| Crystal | Space group | System | Method | Mean atomic volume [Å³ per atom] | experimental value |
|---|---|---|---|---|---|
| CuAu-ordered GaAs0.5P0.5 | - | - | PBE | 22.6 | - |
| NaWO2 | R-3m | - | PBEsol | 10.2 | - |
| Hf2ZrSSe5 | P3m1 | +0.8% biaxial strain in the (0001) plane | vdW-DF-C09 | 24.5 | - |
| Ru2LaSi2 | I4/mmm | - | PET-OMat-S (machine-learned potential) | 18.0 | - |
| SnCuNi2 | P3m1 | - | r²SCAN | 13.0 | SnCuNi2 (Fm-3m): volume 13.05 Å³/atom (diffraction) |
| TiSrY2O6 | R32 | under 8 GPa | MACE-MPA-0 (machine-learned potential) | 14.2 | - |
| Zn5Se2Te3 | I-4m2 | - | Stillinger-Weber (force field) | 26.2 | - |
| CdPbSTe | P4/mmm | under 2 GPa | PBEsol | 25.9 | - |